First-principles data

BaCu3 (R-3m), on the lattice of BaPt3; HSEsol (remark: doubtful); mean Fermi velocity ⟨v_F⟩ 6.549 10⁵ m/s
CaBe2P2 (P-3m1, #164); r²SCAN; E_form -0.9 eV/atom
Mg2AlGa3O8 (R-3m, #166); GGA-PBEsol; hole effective mass (harmonic mean over directions) 1.410 mₑ; shear modulus (VRH average) 82.28 GPa; Young's modulus (Voigt–Reuss–Hill average) 214.0 GPa; frequency of the highest optical mode at Γ in the computed cell 692.4 cm⁻¹; formation energy referenced to the Fd-3m phases of MgAl2O4 and MgGa2O4 5.045 meV/atom; VRH Poisson's ratio 0.300
ordered Ge0.5Sn0.5S2 (I-4, #82); PET-MAD-S 1.6 (machine-learned potential); second-order elastic constant C44 21.88 GPa; VRH Poisson's ratio 0.174; speed of sound (longitudinal, polycrystalline) 2.830 km/s; polycrystalline shear wave velocity 1.779 km/s; Debye temperature derived from elastic moduli 196.0 K
ZrV2O (Cmmm, #65); HSE (remark: doubtful: it relaxed to a cell whose proportions differ from the given one's by over 8%); net magnetization 0.3 Bohr magnetons per atom
CdGe2 (R-3m, #166); HSEsol+SOC; theoretical VBM–CBM gap 0.0 eV
silicon carbide (SiC) (Pnnm, #58), under 6 GPa pressure; GFN1-xTB (tight binding); V/N 11 Å^3/atom [experimental value: SiC (R3m) at ambient pressure: volume = 10.34 Å³/atom (diffraction)]
Cd2Hg3S3Se2 (Imm2); GGA-PBEsol; bulk modulus B 57 GPa
Ba2SrO3 (Immm, #71), +1.5% uniaxial deformation along [010]; r²SCAN; elastic strain energy 1.538 meV/atom; longitudinal stress in uniaxial tension (+) or compression (−) 1.608 GPa
CaCu2Sn2 (C2/m, #12); HSE; V/N 21 Å^3/atom
CdPb3Se2STe (Cm, #8), fixed CdHg3Se2STe cell; GGA-PBEsol (remark: without LO-TO splitting); highest optical phonon frequency at Γ 243 cm⁻¹
TlAsF6 (R-3), +1.5% biaxial strain in the (11-20) plane; GGA-PBEsol (remark: without LO-TO splitting); highest optical phonon frequency at Γ 645 cm⁻¹